DFT results

Ru16PbBa7O48 [P-31m, trigonal] by r2SCAN => bulk modulus B0 99 GPa
PtS [P4_2/m, tetragonal] by r2SCAN+rVV10 => bulk modulus B0 166 GPa
BiSr3N [P6_3/mmc, hexagonal] by r2SCAN => bulk modulus B0 33 GPa
VMn2SbO6 [P2_1/c, monoclinic] by r2SCAN+U => bulk modulus B0 187 GPa
Ga7Li2 [R3m, rhombohedral] by r2SCAN => bulk modulus B0 55 GPa
InBa2Se4 [P2_1/c, monoclinic] by r2SCAN+rVV10 => bulk modulus B0 34 GPa
Tm2Te5 [Cmcm] by r2SCAN+rVV10 => bulk modulus B0 52 GPa
SrAg8Al4 [I4/mmm] by r2SCAN => bulk modulus B0 88 GPa
MnSb2O6 [P321, trigonal] by r2SCAN+U => bulk modulus B0 159 GPa
In9Ni2Ba [P6/mmm, hexagonal] by r2SCAN+rVV10 => bulk modulus B0 61 GPa
delta′-NbN [P6_3/mmc, hexagonal] by r2SCAN => bulk modulus B0 334 GPa; vs observed: NbN (hexagonal epsilon, P63/mmc): bulk modulus = 373 GPa (ceramic, 300 K, ultrasonic measurements)
Zn3Rh4W [P4/mmm, tetragonal] by r2SCAN => bulk modulus B0 222 GPa
Ba2TaN3 [C2/c] by r2SCAN => bulk modulus B0 66 GPa
HfTaSe4 [C2/m] by r2SCAN+rVV10 => bulk modulus B0 40 GPa
MnNi2Te3 [P2_1/m, monoclinic] by r2SCAN => bulk modulus B0 21 GPa
Ti4HfN6 [Cmcm, orthorhombic] by LDA => bulk modulus B0 287 GPa
CoZrHfAs [P2_1/m, monoclinic] by r2SCAN => bulk modulus B0 144 GPa
Cr4GeS8 [F-43m, cubic] by r2SCAN => bulk modulus B0 63 GPa
CuMg2Li2 [R-3m, rhombohedral] by r2SCAN => bulk modulus B0 38 GPa
Rh4YGe6 [I-42m, tetragonal] by LDA => bulk modulus B0 159 GPa
W11Al4 [P-1] by r2SCAN => bulk modulus B0 244 GPa
FeGe3 [P-1, triclinic] by r2SCAN => bulk modulus B0 79 GPa
ordered MoSe0.5S1.5 [P3m1, trigonal] by r2SCAN+rVV10 => bulk modulus B0 56 GPa
IrBi8Si7O28 [P1, triclinic] by r2SCAN => bulk modulus B0 55 GPa
smirnite (Bi2O5Te) by r2SCAN+D4 => bulk modulus B0 51 GPa
Pt2Ni9Sb [P-3m1, trigonal] by r2SCAN => bulk modulus B0 202 GPa
LaCCl [C2/m] by r2SCAN+D4 => bulk modulus B0 28 GPa
Ni4ScP3 [Amm2, orthorhombic] by r2SCAN => bulk modulus B0 163 GPa
In5As3S3 [Pmm2, orthorhombic] by r2SCAN+rVV10 => bulk modulus B0 37 GPa
CrB-type SrGe [Cmcm, orthorhombic] by r2SCAN+rVV10 => bulk modulus B0 44 GPa
Al2Ti5C2N [R-3m, rhombohedral] by r2SCAN => bulk modulus B0 166 GPa
Sn4Mg7La3 [C2/m, monoclinic] by r2SCAN+rVV10 => bulk modulus B0 52 GPa